According to r2SCAN+rVV10, Rb2AuAsS4 [P21/m] has a V_zz at the As nucleus of -5.25 ×10²¹ V/m², an asymmetry parameter of the electric field gradient at As of 0.79, a modulus of the arsenic nuclear quadrupole coupling e²Qq/h of 39.5 MHz and a highest As NQR frequency of 21.7 MHz.
At the r2SCAN meta-GGA level, ZnGa2Se2S2 [C2] shows a bulk modulus K of 48 GPa.
According to r2SCAN meta-GGA, NiRu4Ga5 [P4/mmm] has a volume-normalised absorption cross-section of a small spherical particle in water over 400–700 nm of 19 μm²/μm³ and a volume-normalised absorption cross-section of a small spherical particle in water over 700–1350 nm of 8.8 μm²/μm³.
According to r2SCAN meta-GGA, BiSnO2F [P21/m] has an energy separation between the two highest valence bands of 1.33 eV.
According to HSE06 hybrid DFT, CdSbP [C2] has a calculated energy band gap of 0.71 eV.
At the r2SCAN+U level, CaY2MoO6 [P1] shows a 11 component of the elastic stiffness tensor in Voigt notation of 254 GPa, a 12 component of the elastic stiffness tensor in Voigt notation of 132 GPa, a 13 component of the elastic stiffness tensor in Voigt notation of 90.0 GPa, a 22 component of the elastic stiffness tensor in Voigt notation of 247 GPa, a 23 component of the elastic stiffness tensor in Voigt notation of 96.7 GPa and a 33 component of the elastic stiffness tensor in Voigt notation of 166 GPa.
According to r2SCAN meta-GGA, Am3O4Br [Cmcm] has an Am-projected spin moment magnitude from a calculation with spin-orbit coupling of 5.14 μB and a total spin magnetization with SOC of 17.54 μB per formula unit.
At the r2SCAN meta-GGA level, PtAuSn2 [P-3m1] shows a ΔH_f of -0.36 eV/atom.
At the HSE06 hybrid DFT level, Fr3NaBr4 [Cmmm] shows a calculated energy band gap of 4.62 eV.
According to r2SCAN+U+rVV10, CuMn2Br5 [Cm] has a nearest-neighbour Cu–Br distance of 2.29 Å and a nearest-neighbour Mn–Br distance of 2.48 Å.
According to r2SCAN+U+rVV10, CsAgFe2Br8 [P-3] has a ⟨q_Bader⟩(Cs) of 0.87 e, a ⟨q_Bader⟩(Ag) of 0.57 e, a ⟨q_Bader⟩(Fe) of 1.40 e and a ⟨q_Bader⟩(Br) of -0.53 e.
At the r2SCAN+rVV10 level, PdTe2 (palladium ditelluride) [Pnma] shows a rigidity modulus of 28.7 GPa, a Young's modulus (Y) of 75.7 GPa, a transverse contraction ratio of 0.32, a calculated density of 8.05 g/cm^3, a bulk modulus of 68.8 GPa and an elastic anisotropy (universal index) of 0.19. Experiment gives PdTe2 (CdI2 type, P-3m1) a density of 8.29 g/cm³ (polycrystal). Experiment gives PdTe2 (trigonal layered CdI2-type, P-3m1) a bulk modulus of 59 GPa (powder, 300 K, high-pressure XRD).
At the r2SCAN+rVV10 level, K3TlNp2Te6 [C2/m] shows a V_zz at the Tl nucleus of -1.10 ×10²¹ V/m² and an asymmetry parameter of the electric field gradient at Tl of 0.92.
At the r2SCAN meta-GGA level, Pt3Cd [Cmmm] shows a 44 component of the elastic stiffness tensor in Voigt notation of 94.3 GPa, a 55 component of the elastic stiffness tensor in Voigt notation of 56.7 GPa and a 66 component of the elastic stiffness tensor in Voigt notation of 85.2 GPa.
At the r2SCAN meta-GGA level, CuGaSiSe4 [I-4] shows an in-plane (ab) hole effective mass of 1.2 m_0 and a m_h* (∥ c) of 1.2 m_0.
At the r2SCAN+rVV10 level, CsRbCa2Sb2 [P4mm] shows an electron density-of-states effective mass of 0.78 m_0, an effective density of states in the conduction band at 300 K of 1.7e+19 cm^-3, an energy offset of the second conduction band from the first of 0.20 eV, a m_h* of 3.7 m_0, a valence band DOS mass of 9.9 m_0 and an effective density of states in the valence band at 300 K of 7.8e+20 cm^-3.
According to r2SCAN meta-GGA, CaLaNi6Pt2B2 [P6/mmm] has a bulk modulus K of 166 GPa.
At the r2SCAN meta-GGA level, CaPd6In5 [Cmmm] (remark: metallic, and in good metals electrons carry most of the heat) shows a bulk-to-shear modulus ratio of 3.26, a longitudinal sound velocity of 4.09 km s⁻¹, a transverse sound velocity of 1.91 km s⁻¹, an average elastic wave velocity v_m of 2.15 km s⁻¹, a T_D of 244 K and a minimum lattice thermal conductivity of 0.64 W m-1 K-1.
According to r2SCAN meta-GGA, La2Cu2Ga3 [C2/m] has a number of electrons in occupied 5d states per La atom of 2.3, an occupied La 5d band centre relative to E_F of -2.05 eV, a number of electrons in occupied 4f states per La atom of 0.2, an occupied La 4f band centre relative to E_F of -1.53 eV, a number of electrons in occupied 3d states per Cu atom of 9.7 and an occupied Cu 3d band centre relative to E_F of -3.11 eV.
According to r2SCAN meta-GGA, NaAuO2 (sodium aurate) [Cmcm] has an avg. Bader vol. (Na) of 8.7 Å³, an avg. Bader vol. (Au) of 18.9 Å³ and an avg. Bader vol. (O) of 15.5 Å³.
According to HSE06 hybrid DFT, Li2CeN2 [P-3m1] has a calculated E_g^dir of 2.80 eV and a calculated electronic band gap E_g with SOC included of 2.67 eV.
At the r2SCAN meta-GGA level, Ca4Pd2Pt [R-3m] shows a nearest-neighbour Ca–Pd distance of 2.98 Å and a nearest-neighbour Ca–Pt distance of 3.00 Å.
According to r2SCAN meta-GGA, TbPd2Ge [Pnma] has a reflectivity at 450 nm of 46 %, a reflectivity at 550 nm of 54 %, a reflectivity at 633 nm of 54 % and a reflectivity at 650 nm of 54 %.
According to r2SCAN meta-GGA, Mg5Zr [C2/m] has a cell volume per atom of 22.4 Å³/atom.